DFT results

LuAlO3 (space group R3c), +1.6% biaxial strain in the (0001) plane by GGA-PBEsol -> harmonic mean of the directional hole effective masses 0.868 mₑ, E$_{strained}$ − E$_{unstrained}$ 7.208 meV/atom, average in-plane stress (tensile positive) 7.416 GPa
W$_{2}$S$_{3}$Se (space group P3m1), -2.4% (0001) biaxial strain by LDA -> calculated minimum direct band gap 1.760 eV
Mg$_{3}$S$_{2}$Se (space group P$\bar{3}$m1), +1% (11$\bar{2}$0) biaxial strain by LDA (remark: without LO-TO splitting) -> highest Γ-point phonon frequency 368 cm-1
rock-salt zinc telluride (space group Fm$\bar{3}$m) by PBEsol+SOC -> volume 23 Å³ per atom; vs experiment: ZnTe (F-43m): volume = 28.08 Å³/atom (diffraction)
Ba$_{2}$Hf$_{2}$N$_{3}$Cl$_{3}$ (space group P$\bar{4}$m2) by PET-MAD-S 1.6 (machine-learned potential) -> volume 21 Å³ per atom
Al$_{3}$GaAs$_{4}$ (space group P$\bar{4}$3m), +1.5% (111) biaxial strain by GFN1-xTB (tight binding) -> E$_{strained}$ − E$_{unstrained}$ 3.786 meV/atom, average in-plane stress (tensile positive) 1.758 GPa
PtSSe (space group P3m1), P3m1 configuration, 38% heteroatomic pairs by MACE-MPA-0+D3(BJ) (machine-learned potential) -> relative energy vs. the P3m1 ordering with 25% heteroatomic pairs -10.59 meV/atom
SnWO5 (space group Pm) by GGA-PBEsol -> enthalpy of formation -1.8 eV/atom
BaCu$_{2}$S$_{3}$ (space group Cmcm), at the lattice parameters of BaFe$_{2}$S$_{3}$ by GGA-PBE -> average DOS within approximately ±0.4 eV of the Fermi level 0.747 states/eV per atom
BaSrZr$_{2}$O$_{6}$ (space group Amm2) by LDA (remark: doubtful: it includes the strain energy of another functional's geometry) -> enthalpy of formation -3.7 eV/atom
Mn$_{2}$CuCoGe$_{2}$ (space group P$\bar{6}$m2), uniaxial strain ε = +0.8% along [1$\bar{1}$00] by GGA-PBE -> unit cell dimension a 4.131 Å, c-axis lattice parameter 5.267 Å, density 8.105 g/cm3, avg. NN distance r$_{NN}$ 2.448 Å, d$_{min}$(Mn–first shell) 2.596 Å, maximum first-shell Mn–neighbour separation r$_{max}$ 2.748 Å
CdZnSSe (space group Cm), -3% biaxial strain in the (010) plane by PET-MAD-S 1.6+D3(BJ) (machine-learned potential) -> volume 23 Å³ per atom